Calculated properties

When Ni2B (I4/mcm) is measured, a = 4.993, c = 4.249 Å (CuAl2 type). When dinickel boride (Ni<sub>2</sub>B) (space group I4/mcm, tetragonal) is calculated with r²SCAN+D3, the lattice constant a is 4.907 Å and the cell parameter along the c axis is 4.191 Å.
We ran AM05 on Na<sub>7</sub>Co<sub>2</sub>O<sub>6</sub> (space group C2/c, monoclinic) and found that its lattice constant a is 14.868 Å, its unit-cell parameter b is 5.759 Å, its cell parameter along the c axis is 10.478 Å and its angle between the a and c axes is 105.11 deg.
As measured, LaSi (Pnma) has a = 8.392, b = 3.999, c = 6.062 Å (X-ray diffraction, on the paper's own axes). We ran RPBE on FeB-type lanthanum monosilicide (space group Pnma, orthorhombic) and found that its lattice constant a is 8.515 Å, its unit-cell parameter b is 4.041 Å and its cell parameter along the c axis is 6.106 Å.
We ran revPBE+D3 on Cs<sub>2</sub>Hg<sub>3</sub>I<sub>8</sub> (space group Cm, monoclinic) (remark: it relaxed far from the starting structure) and found that its lattice constant a is 7.370 Å, its unit-cell parameter b is 21.881 Å, its cell parameter along the c axis is 7.614 Å and its angle between the a and c axes is 109.56 deg.
In the lab, VSi2 (P6422) shows a = 4.562 Å (hexagonal). When hexagonal vanadium disilicide is calculated with SCAN, the lattice constant a is 4.534 Å and the cell parameter along the c axis is 6.311 Å.
When Hg3AsS4Br (P63mc) is measured, a = 7.43, c = 9.364 Å (hexagonal). When Hg<sub>3</sub>AsS<sub>4</sub>Br (space group P6<sub>3</sub>mc, hexagonal) is calculated with revTPSS, the lattice constant a is 7.487 Å and the cell parameter along the c axis is 9.603 Å.
Experimentally, ZrCo (Pm-3m) has a = 3.194 Å (diffraction). When CsCl-type zirconium cobalt is calculated with GGA-PBEsol, the lattice constant a is 3.140 Å.
Experimentally, KCu3S2 (C2/m) has a = 14.773, b = 3.946, c = 8.182 Å (single crystal, X-ray diffraction, on the paper's own axes). We ran revPBE on KCu<sub>3</sub>S<sub>2</sub> (space group C2/m, monoclinic) and found that its lattice constant a is 14.811 Å, its unit-cell parameter b is 3.962 Å, its cell parameter along the c axis is 8.548 Å and its angle between the a and c axes is 113.62 deg.
Experiment gives MnCO3 (R-3c) a = 4.74, c = 15.54 Å (rhodochrosite). When rhodochrosite (MnCO3) (space group R-3c) is calculated with revPBE, the lattice constant a is 4.848 Å and the cell parameter along the c axis is 16.151 Å.
We ran optB86b-vdW on molybdenum sesquisulfide (Mo<sub>2</sub>S<sub>3</sub>) (space group P2<sub>1</sub>/m, monoclinic) and found that its lattice constant a is 6.107 Å, its unit-cell parameter b is 3.187 Å, its cell parameter along the c axis is 8.615 Å and its angle between the a and c axes is 102.58 deg.
Measurements on Li2TiGeO5 (P4/nmm) find a = 6.611, c = 4.437 Å (X-ray powder diffraction). When Li<sub>2</sub>TiGeO<sub>5</sub> (space group P4/nmm, tetragonal) is calculated with HSE06+D3, the lattice constant a is 6.564 Å and the cell parameter along the c axis is 4.331 Å.
Experiment gives RbH2PO4 (I-42d) a = 7.58, c = 7.28 Å (H2_2 (KH2PO4 type)). We ran revPBE+D3 on RDP (rubidium dihydrogen phosphate) (space group I-42d, tetragonal) and found that its lattice constant a is 7.580 Å and its cell parameter along the c axis is 7.362 Å.
As measured, Ba4Ge3S9Cl2 (P63) has a = 9.82, c = 12.054 Å (hexagonal). When Ba<sub>4</sub>Ge<sub>3</sub>S<sub>9</sub>Cl<sub>2</sub> (space group P6<sub>3</sub>, hexagonal) is calculated with vdW-DF-cx, the lattice constant a is 9.728 Å and the cell parameter along the c axis is 11.992 Å.
Experiment gives Na2Se (Fm-3m) a = 6.825 Å (anti-fluorite, 298 K). We ran MS2 on antifluorite sodium selenide and found that its lattice constant a is 6.755 Å.
In experiments on NaClO3 (P213), a = 6.568 Å (298 K). When cubic sodium chlorate is calculated with r²SCAN+D4, the lattice constant a is 6.503 Å.
In experiments on GeO2 (P3121), a = 4.987, c = 5.652 Å (alpha-quartz type, 300 K, diffraction). When alpha-quartz germanium dioxide (space group P3<sub>1</sub>21, trigonal) is calculated with r²SCAN+rVV10, the lattice constant a is 4.924 Å and the cell parameter along the c axis is 5.650 Å.
In the lab, Mg3Al2Si3O12 (Ia-3d) shows a = 11.459 Å (pyrope, synthetic end member). We ran vdW-DF3-opt2 on Mg<sub>3</sub>Al<sub>2</sub>Si<sub>3</sub>O<sub>12</sub> garnet and found that its lattice constant a is 11.496 Å.
Experimentally, MnAl2O4 (Fd-3m) has a = 8.258 Å (galaxite, spinel, 298 K, X-ray diffraction). When manganese aluminate spinel is calculated with vdW-DF2, the lattice constant a is 8.365 Å.
In the lab, Pd3Si (Pnma) shows a = 5.735, b = 7.555, c = 5.26 Å (diffraction, on the paper's own axes). When Pd3Si (space group Pnma) is calculated with r2SCAN meta-GGA, the lattice constant a is 5.829 Å, the unit-cell parameter b is 7.549 Å and the cell parameter along the c axis is 5.276 Å.
Experimentally, Tl2CdSnSe4 (I-42m) has a = 8.049, c = 6.857 Å (polycrystal, powder X-ray diffraction). We ran vdW-DF2 on Tl<sub>2</sub>CdSnSe<sub>4</sub> (space group I-42m, tetragonal) and found that its lattice constant a is 8.510 Å and its cell parameter along the c axis is 7.247 Å.
In experiments on Pt2Si (I4/mmm), a = 3.93, c = 5.91 Å (tetragonal). When alpha-diplatinum silicide is calculated with revTPSS, the lattice constant a is 3.933 Å and the cell parameter along the c axis is 5.918 Å.
In the lab, Y5Sn3 (P63/mcm) shows a = 8.902, c = 6.536 Å (hexagonal, hP16). We ran rev-vdW-DF2 on Y<sub>5</sub>Sn<sub>3</sub> (space group P6<sub>3</sub>/mcm, hexagonal) and found that its lattice constant a is 8.910 Å and its cell parameter along the c axis is 6.526 Å.
In the lab, Cs3Bi2I6Cl3 (P-3m1) shows a = 8.244, c = 10.034 Å (trigonal layered <111> halide perovskite, 300 K, synchrotron powder XRD refinement). We ran vdW-DF3-opt2 on Cs<sub>3</sub>Bi<sub>2</sub>I<sub>6</sub>Cl<sub>3</sub> (space group P-3m1, trigonal) and found that its lattice constant a is 8.207 Å and its cell parameter along the c axis is 9.923 Å.
In the lab, CoPt3 (Pm-3m) shows a = 3.831 Å (ordered Cu3Au type). We ran DFT-LDA on CoPt<sub>3</sub> (space group Pm-3m, cubic) and found that its lattice constant a is 3.801 Å.
As measured, KFeO2 (Pbca) has a = 5.6, b = 11.26, c = 15.941 Å (320 K, neutron powder diffraction, on the paper's own axes). We ran RPBE on potassium ferrite (KFeO<sub>2</sub>) (space group Pbca, orthorhombic) and found that its lattice constant a is 5.742 Å, its unit-cell parameter b is 11.520 Å and its cell parameter along the c axis is 16.285 Å.
In experiments on Th7Rh3 (P63mc), a = 10.031, c = 6.287 Å (D102). We ran rev-vdW-DF2 on Th7Rh3 (space group P63mc) and found that its lattice constant a is 9.980 Å and its cell parameter along the c axis is 6.252 Å.
Measurements on Rb (Im-3m) find a = 5.7 Å (bcc, A2, 273 K). When rubidium (Rb) (space group Im-3m, cubic) is calculated with HSEsol, the lattice constant a is 5.651 Å.
When LiClO4 (Pnma) is measured, a = 8.645, b = 6.851, c = 4.825 Å (173 K, diffraction, on the paper's own axes). We ran HSE06 hybrid DFT on lithium perchlorate (LiClO<sub>4</sub>) (space group Pnma, orthorhombic) and found that its lattice constant a is 8.668 Å, its unit-cell parameter b is 6.942 Å and its cell parameter along the c axis is 4.889 Å.
When beta-Bi<sub>2</sub>Mo<sub>2</sub>O<sub>9</sub> is calculated with PBE0, the lattice constant a is 11.951 Å, the unit-cell parameter b is 10.870 Å, the cell parameter along the c axis is 16.962 Å and the angle between the a and c axes is 134.64 deg.
When ZrNiSn (F-43m) is measured, a = 6.11 Å (half-Heusler, MgAgAs type). When zirconium nickel tin half-Heusler is calculated with r2SCAN meta-GGA, the lattice constant a is 6.115 Å.
When TiBe12 (I4/mmm) is measured, a = 7.376, c = 4.2 Å (powder, 303 K, X-ray diffraction). We ran rev-vdW-DF2 on ThMn12-type titanium beryllide and found that its lattice constant a is 7.311 Å and its cell parameter along the c axis is 4.132 Å.
Experiment gives Y3Al5O12 (Ia-3d) a = 12.002 Å (garnet). When YAG garnet is calculated with r2SCAN meta-GGA, the lattice constant a is 12.010 Å.